crystal & space group & system & theory & remark & result & measured \\
\hline
In4Al3P6As & R3m, rhombohedral & neutral In-site vacancy (site 2 of 4), vs. pure elements, 42 atoms/cell & MACE-MPA-0+D3(BJ) (machine-learned potential) & - & formation energy 2.97 eV & - \\
V4C2Si & Cmcm, orthorhombic & neutral C-site vacancy, vs. pure elements, 42 atoms/cell & r²SCAN+D3(BJ) & doubtful: it includes the strain energy of another functional's geometry & formation energy 1.97 eV & - \\
molybdenum diphosphide & Cmc21, orthorhombic & Br at the P position (4-fold site), on 1 of 24 sublattice sites & DFT (r2SCAN) & - & substitution energy 2.33 eV & - \\
Ba2Ca2SbBiS & I4mm & (100) surface, 5.2 Å film & rev-vdW-DF2 & - & electron affinity 2.21 eV & - \\
CaAuIn2 & Cmcm, orthorhombic & Sr at the Ca position, on 1 of 8 sublattice sites & DFT (r2SCAN) & - & density of states within about 0.4 eV of the Fermi level 0.307 states/eV per atom & - \\
InGaNAs(010) slab & Cm, monoclinic & 9.2 Å thick film & DFT (r2SCAN) & - & mean distance to the nearest neighbour 2.123 Å; distance between the film's outermost nuclei 8.731 Å; shortest distance between two atoms 1.848 Å & - \\
LaPtAlSi2 & I4mm, tetragonal & - & DFT (LDA) & doubtful: it includes the strain energy of another functional's geometry & formation energy -0.86 eV/atom & - \\
SrPd2As2P2 & Immm, orthorhombic & - & DFT (LDA) & - & calculated band gap 0.00 eV & - \\
Y7Pd2Se2 & Imm2 & neutral Pd vacancy, 33-atom cell & r²SCAN+D3(BJ) & - & density of states within about 0.4 eV of the Fermi level 0.876 states/eV per atom & - \\
VMo & - & (001) thin film, ~12 Å thick ({100} of the parent cubic lattice), outermost Mo replaced by W & DFT-PBEsol & - & work function 4.37 eV & - \\
WNiP & P31m, trigonal & As at the P position (3-fold site), on 1 of 9 sublattice sites & DFT-PBEsol & - & density of states within about 0.4 eV of the Fermi level 0.591 states/eV per atom & - \\
InGaSSe & P2/m, monoclinic & Pb at the In position, on 1 of 8 sublattice sites & DFT (r2SCAN) & doubtful: it includes the strain energy of another functional's geometry & substitution energy 1.67 eV & - \\
Hf3Al2(100) slab & P42/mnm, tetragonal & 3.7 Å thick film & hybrid DFT (HSE06) & - & calculated band gap 0.00 eV & - \\
CrNi2 & I4/mmm, tetragonal & neutral Cr-site vacancy, 27-atom cell, Ni-rich growth conditions & DFT (r2SCAN) & - & formation energy 2.01 eV & - \\
Pd2NiTe6(10-10) slab & P-31m, trigonal & 11.9 Å thick film & DFT-PBEsol & doubtful & density of states within about 0.2 eV of the Fermi level 0.508 states/eV per atom & - \\
HfNbWC3 & P3m1, trigonal & Ti at the Hf position, on 1 of 4 sublattice sites & DFT-PBEsol & - & density of states within about 0.4 eV of the Fermi level 0.296 states/eV per atom & - \\
Pt5Se8Te2 & P-1, triclinic & Cl at the Se position (site 1 of 4), on 1 of 16 sublattice sites & HSE06+D3(BJ) & - & density of states within about 0.4 eV of the Fermi level 0.198 states/eV per atom & - \\
CaY2ZrO6 & R3 & La substituting for Y (site 2 of 2), 1 in 8 & r²SCAN+rVV10 & - & calculated widest gap near the Fermi level 5.043 eV; calculated gap between filled and empty levels 5.043 eV & - \\
indium(II) telluride & I4/mcm, tetragonal & - & r²SCANh & - & calculated widest gap near the Fermi level 0.627 eV; calculated gap between filled and empty levels 0.627 eV & band gap = 0.22 eV (polycrystal, optical absorption) \\
cupric selenate & C2/c, monoclinic & - & DFT-PBEsol & doubtful & calculated widest gap near the Fermi level 1.014 eV & - \\
Mn4GeS8 & R-3m & neutral Mn vacancy (site 1 of 2), 26-atom cell, from the pure elements & hybrid DFT (HSE06) & doubtful: it includes the strain energy of another functional's geometry & formation energy 1.98 eV & - \\
FeNi5 & Amm2 & neutral Ni vacancy (site 1 of 5), 36-atom cell, Fe-rich & DFT (r2SCAN) & - & formation energy 1.44 eV & - \\
Pd4Ag2Au & C2, monoclinic & - & DFT (r2SCAN) & - & volume 15.9 Å³/atom & - \\
Ti3MnCr4 & Im-3m, cubic & - & DFT (LDA) & doubtful: it includes the strain energy of another functional's geometry & energy of mixing from Ti3Cr5 and Ti3Mn5 in the Im-3m structure 26.22 meV/atom & - \\
weberite-type Ag2CoAlF7 & - & Cl at the F position (next to 2 Co), on 1 of 28 sublattice sites & hybrid DFT (HSE06) & - & net spin moment of the cell 12 μB; largest spin moment on one atom 2.748 μB & - \\
ZrAu2Al & P63/mmc & - & DFT (r2SCAN) & - & calculated band gap 0.00 eV & - \\
Mo2Ga2C & P63/mmc, hexagonal & - & DFT (r2SCAN) & - & lattice constant a 3.041 Å; lattice constant c 18.01 Å & a = 3.033, c = 18.081 Å \\
Y2TaNbN4O2 & C2, monoclinic & - & DD-r²SCANH & - & calculated band gap 2.05 eV & - \\
Na4InBr5(110) slab & I4/m, tetragonal & 13.5 Å thick film & N12 & - & ionization potential 4.39 eV & - \\
NbWMo3 & I4mm, tetragonal & - & vdW-DF2 & - & density of states within about 0.2 eV of the Fermi level 0.518 states/eV per atom & - \\
RhNiCu4 & P4/mmm & (110) surface, 5.4 Å film & DFT-PBEsol & - & magnetic moment 0.11 μB/atom & - \\
Zr2CoPt & Pmc21, orthorhombic & - & DFT (r2SCAN) & - & elastic Debye temperature 261.9 K & - \\